First-principles data

formula, symmetry, case, functional, remark, result, observed
CdSeTeZn, No. 156, "-4.5% strain along [1-100], no Poisson relaxation", Stillinger-Weber (force field), without LO-TO splitting, maximum zone-center phonon frequency (no LO-TO splitting) 309 cm^-1, -
NiGa2O4, R3m, +0.75% uniaxial strain along [0001], PBE, -, largest local magnetic moment (spin contribution) 1.484 μ_B; E_strain 0.370 meV per atom; uniaxial stress σ (positive in tension) 1.691 GPa, -
LuO3Sc, No. 156, -, PET-OMat-S (machine-learned potential), -, average volume per atom 12.0 Å^3/atom, -
Ga3Ge2, P4/mbm, -, PET-OMat-S (machine-learned potential), without LO-TO splitting, maximum zone-center phonon frequency (no LO-TO splitting) 194 cm^-1, -
CHf2N2Zr2, No. 160, "biaxial ε∥ = -0.75%, (0001) plane", PBEsol, -, lattice strain Δd/d0 of the (0001) planes 0.488 %, -
Ge2Sc2Se5, No. 164, -, LDA, -, formation energy per atom -1.03 eV per atom, -
ordered Ge0.75Sn0.25, No. 186, -, PET-OMat-S (machine-learned potential), -, average volume per atom 27.1 Å^3/atom, -
ordered W0.5Mo0.5S2, No. 6, -, PBE+D3(BJ), -, formation energy per atom -0.79 eV per atom, -
W4Nb, R-3m, -, PBEsol, -, average volume per atom 16.0 Å^3/atom, -
Ga2IrRu, No. 123, -, PBEsol, doubtful: it includes the strain energy of another functional's geometry, formation energy per atom -0.39 eV per atom, -
CdMg6Se3Te4, No. 160, -, r2SCAN, -, effective mass of electrons 0.21 m0, -
trigonal Se, P3221, at 1.5 GPa, PBE+D3(BJ), -, change in cell volume -5.160 %, -
Ge2H2O3, No. 148, shear strain of +2.25% between the [11-20] and [1-100] directions, PET-MAD-S 1.6+D3(BJ) (machine-learned potential), -, E_strain 0.106 meV per atom; σ_shear 0.122 GPa, -
F5OPb2, No. 12, -, LAK, doubtful: it includes the strain energy of another functional's geometry, formation energy per atom -2.09 eV per atom, -
ferroelectric LiTaO3, R3c, -2% uniaxial strain along [11-20], PET-MAD-S 1.6 (machine-learned potential), -, E_strain 2.709 meV per atom; uniaxial stress σ (positive in tension) -4.127 GPa, -
marcasite-type FeP2, -, -, PBE, -, average volume per atom 12.7 Å^3/atom, -
ordered Ba0.5Sr0.5Au5, No. 191, under uniaxial strain of -0.8% in the [0001] direction, WC, -, calculated energy band gap 0.00 eV, -
Ta2WMoAl12, Pmmm, -, LDA, doubtful: it includes the strain energy of another functional's geometry, formation energy per atom -0.26 eV per atom, -
Ge3MoSi5W3, No. 8, under uniaxial strain of -0.8% in the [001] direction, PBE, -, maximum distance from W to its first-shell neighbors 2.725 Å; ⟨ε⊥⟩ 0.117 %, -
Mg2Sn2STe3, Pmmm, -, PBEsol, -, formation energy per atom -0.58 eV per atom, -
ordered W0.5Mo0.5N, No. 156, -, PBE, -, average volume per atom 11.9 Å^3/atom, -
ordered W0.875Mo0.125, No. 12, "biaxial ε∥ = +2.4%, (001) plane", r2SCAN, -, average volume per atom 16.3 Å^3/atom, -
CuFI2V, No. 12, at 1.5 gigapascals, PBEsol, -, calculated energy band gap 0.00 eV, -
MgZnO2, P-4m2, -, TPSS, -, calculated minimum direct band gap 2.095 eV, "MgZnO2 (alloy, P63mc): band gap = 4.5 eV (film)"